Q: What does PBEsol give for ScNiSb (space group F-43m, no. 216) (at the lattice parameters of YNiSb)?
A: The computed bandgap energy is 0.22 eV.
Experiment gives unstrained ScNiSb (F-43m) a band gap of 0.38 eV (Arrhenius fit of resistivity).

Q: What does GW (G₀W₀@LDA) give for AlTaO₄ (space group P-4m2, no. 115) (under 1.5 GPa pressure)?
A: The computed bandgap energy is 4.95 eV.

Q: What does r2SCAN give for Ba3ZrTi2O9 (space group Pmm2) (+2.25% shear strain between [100] and [010]) (remark: doubtful: the cell may not be fully relaxed)?
A: The computed bandgap energy is 2.56 eV.

Q: What does r2SCAN give for Li₃SbTe₄ (space group Amm2, no. 38)?
A: The computed bandgap energy is 0.00 eV.

Q: What does LDA give for CsBr (space group Fm-3m, no. 225) (at the lattice parameters of CsCl)?
A: The computed bandgap energy is 4.35 eV.
In experiments on unstrained CsBr (Pm-3m), the band gap is 7.3 eV.

Task: estimate the HSE06 result for W₂SSe₂Te (space group P3m1, no. 156) (P3m1 ordering, 0% unlike pairs).
Answer: computed bandgap energy 1.12 eV

Q: What does RPBE give for CdSnSi₂O₇ (space group C2, no. 5)?
A: The computed bandgap energy is 2.92 eV.

Task: estimate the LDA result for CoAuCuIn (space group F-43m, no. 216) ((110)-plane biaxial strain: -3.6%, cell clamped out of plane).
Answer: computed bandgap energy 0.00 eV

Task: estimate the PBEsol result for Cd₂WMoO₈ (space group P2, no. 3).
Answer: computed bandgap energy 2.49 eV

Task: estimate the r2SCAN result for 2H-GaSb.
Answer: computed bandgap energy 0.38 eV
When GaSb (P63mc) is measured, the band gap is 0.84 eV (nanostructure, monochromated valence EELS onset).

Task: estimate the rVV10 result for BiOBr (space group Pnma, no. 62) (+0.75% (001) biaxial strain).
Answer: computed bandgap energy 2.63 eV
As measured, unstrained BiOBr (P4/nmm) has a band gap of 2.87 eV.

Q: What does PBE0@PBE give for wurtzite LiF (-2% (11-20) biaxial strain)?
A: The computed bandgap energy is 10.68 eV.
When unstrained LiF (NaCl structure, Fm-3m) is measured, the band gap is 13.6 eV.

Q: What does LDA give for Al2GaP2As (space group P3m1) (+3% biaxial strain in the (10-10) plane, other dimensions held)?
A: The computed bandgap energy is 0.96 eV.

Q: What does r2SCAN give for Ta₂Nb₃As₅ (space group C2/m, no. 12) (under 9 GPa pressure)?
A: The computed bandgap energy is 0.00 eV.

Q: What does PBE+D3(BJ) give for NbRe₃S₄Se₄ (space group P3m1, no. 156)?
A: The computed bandgap energy is 0.00 eV.

Q: What does r2SCAN give for W5Mo3 (space group P2) (at 16 GPa)?
A: The computed bandgap energy is 0.00 eV.

Task: estimate the r2SCAN result for RbCuO (space group I4/mmm, no. 139) (initial structure: I4/mmm).
Answer: computed bandgap energy 1.51 eV

Q: What does HSE06@PBE give for Mg₄AlNbO₈ (space group I-4, no. 82) (shear strain of +2.25% between the [001] and [100] directions)?
A: The computed bandgap energy is 5.16 eV.

Task: estimate the WC result for ScAlN₂ (space group P4/mmm, no. 123).
Answer: computed bandgap energy 0.62 eV

Q: What does HSE06 give for SrSnHf₂O₆ (space group P4/mmm, no. 123) (under 2 GPa pressure)?
A: The computed bandgap energy is 4.12 eV.

Q: What does PW91 give for Ni5AuZn6 (space group Pmmm) (-0.5% uniaxial strain along [100])?
A: The computed bandgap energy is 0.00 eV.

Task: estimate the HSE06@PBE result for ZrWO₅ (space group I4mm, no. 107).
Answer: computed bandgap energy 3.17 eV

Task: estimate the r2SCAN+rVV10 result for NaCuCl₂ (space group R-3m, no. 166) (at the lattice parameters of NaCuBr₂).
Answer: computed bandgap energy 1.46 eV

Q: What does r2SCAN give for RhCu₃Al₈ (space group C2, no. 5)?
A: The computed bandgap energy is 0.00 eV.